{"formula": "corundum-type Nb₂Mg₄O₉", "xc": "HSEsol", "calculated energy gap [eV]": 5.39}
{"formula": "spinel Ni₃S₄", "xc": "vdW-DF2", "spin moment of nickel [μ_B]": 0.00}
{"formula": "WNa₃O₄Cl", "sg": "P4/nmm, tetragonal", "observed": "volume 16.83 Å³/atom (293 K, diffraction)", "xc": "revPBE+D3", "remark": "D3 may have made this false", "cell volume per atom [Å³ per atom]": 16.8}
{"formula": "cubic CaRbF₃", "observed": "volume 17.56 Å³/atom (diffraction)", "xc": "revTPSS", "cell volume per atom [Å³ per atom]": 18.0}
{"formula": "cubic Sc₂O₃", "sg": "Ia3̄, cubic", "case": "r²SCAN-relaxed geometry", "observed": "band gap 5.9 eV (single crystal)", "xc": "evGW0", "calculated minimum vertical gap between the valence and conduction bands [eV]": 6.95}
{"formula": "Rh₂Si", "sg": "Pnma, orthorhombic", "observed": "a = 5.41, b = 3.93, c = 7.38 Å (X-ray diffraction, on the paper's own axes)", "xc": "r2SCANh", "cell length a [Å]": 5.424, "b [Å]": 3.924, "lattice constant c [Å]": 7.322}
{"formula": "beta-SeCl₄", "xc": "revPBE+D3", "cell length a [Å]": 16.352, "b [Å]": 10.095, "lattice constant c [Å]": 14.645, "∠(a, c) [degrees]": 116.70}
{"formula": "anti-La2O3-type Mg₃Sb₂", "case": "cell and ions relaxed in r2SCAN+rVV10", "observed": "band gap 0.82 eV (hexagonal)", "xc": "evGW0", "calculated energy gap [eV]": 0.98}
{"formula": "In₄P₆S₁₈", "sg": "P2₁/c, monoclinic", "xc": "RPBE", "remark": "it relaxed far from the starting structure", "cell length a [Å]": 8.587, "b [Å]": 10.855, "lattice constant c [Å]": 18.907, "∠(a, c) [degrees]": 104.87}
{"formula": "geikielite (MgTiO3)", "sg": "R-3", "observed": "static permittivity 17.5 (298 K)", "xc": "revPBE+D3", "static dielectric constant ε0": 18.7}
{"formula": "α-NbO₂", "observed": "bulk modulus 235.42 GPa (tetragonal, 296 K, adiabatic, Hill average from single-crystal constants, ultrasonic pulse)", "xc": "DFT-PBEsol", "bulk modulus B0 [GPa]": 227}
{"formula": "Eu", "sg": "Im3̄m, cubic", "observed": "Eu (bcc, Im-3m): shear modulus 7.8 GPa (300 K), Young's modulus 18.2 GPa, Poisson's ratio 0.152", "xc": "BLYP", "G_iso [GPa]": 7.92, "tensile modulus (isotropic) [GPa]": 19.8, "ν_iso": 0.249, "elastic stiffness constant C11 [GPa]": 16.6, "elastic stiffness constant C12 [GPa]": 11.4, "elastic stiffness constant C13 [GPa]": 11.4}
{"formula": "Fe2MnSi", "sg": "Fm-3m", "xc": "r2SCAN+D3", "ΔHf [eV atom⁻¹]": -0.23}
{"formula": "Al", "sg": "Fm3̄m, cubic", "observed": "C44 28 GPa (fcc, single crystal, 300 K, literature measurements)", "xc": "SCAN", "elastic stiffness constant C33 [GPa]": 111, "elastic stiffness constant C44 [GPa]": 21.9, "elastic stiffness constant C66 [GPa]": 21.9}
{"formula": "sinoite (Si₂ON₂)", "observed": "volume 11.76 Å³/atom (diffraction)", "xc": "r2SCAN, at 300 K with vibrations", "cell volume per atom [Å³ per atom]": 12.0}
{"formula": "K2O2", "sg": "Cmce", "observed": "a = 6.736, b = 7.001, c = 6.479 Å (diffraction, on the paper's own axes)", "xc": "DFT-PBEsol", "cell length a [Å]": 6.657, "b [Å]": 6.909, "lattice constant c [Å]": 6.427}